First-principles data

Compound & Space group & Functional & Result & expt. \\
\hline
pyrophanite (MnTiO$_{3}$) & - & GGA-PBE & crystal density 4.59 g cm⁻³; energy relative to competing phases -6 meV/atom; E$_{coh}$ 6.11 eV atom⁻¹ & density 4.54 g/cm³ (298 K) \\
KSb & P2$_{1}$/c & GGA-PBE & mean atomic volume 39.7 Å3/atom & volume 37.95 Å³/atom (diffraction) \\
Zr$_{3}$O$_{4}$S$_{2}$ & P$\bar{3}$m1 & r²SCAN & incompressibility 42 GPa & - \\
CsNa$_{2}$Bi & P6$_{3}$/mmc & r2SCAN+rVV10 & incompressibility 16 GPa & - \\
Rb$_{2}$LiFeO$_{4}$ & Cmc2$_{1}$ & PBE0 & mean atomic volume 16.7 Å3/atom & - \\
defect chalcopyrite CdGa2Te4 & I-4 & r²SCAN & formation energy -0.47 eV atom⁻¹ & - \\
LiCoCl$_{4}$ & P2/c & HSE & calculated direct gap E$_{g}$^dir 2.72 eV & - \\
Hf(SeO$_{3}$)$_{2}$ & P2$_{1}$/c & GGA-PBE & crystal density 4.72 g cm⁻³; energy relative to competing phases -74 meV/atom; E$_{coh}$ 5.06 eV atom⁻¹ & - \\
BaAuTeF & P21/m & r2SCAN+rVV10 & magnetic moment per atom 0.00 Bohr magnetons per atom & - \\
rhombohedral Sr2CrRuO6 (strontium chromium ruthenium oxide) & No. 148 & PBE+U & mean atomic volume 12.1 Å3/atom & - \\
Ba3Zn2As4 & C2/m & r²SCAN & mean atomic volume 28.1 Å3/atom & volume 28.08 Å³/atom (296 K, diffraction) \\
Cs3BiF6 & P42/m & r²SCAN & crystal density 4.17 g cm⁻³; energy relative to competing phases 45 meV/atom; E$_{coh}$ 3.75 eV atom⁻¹ & - \\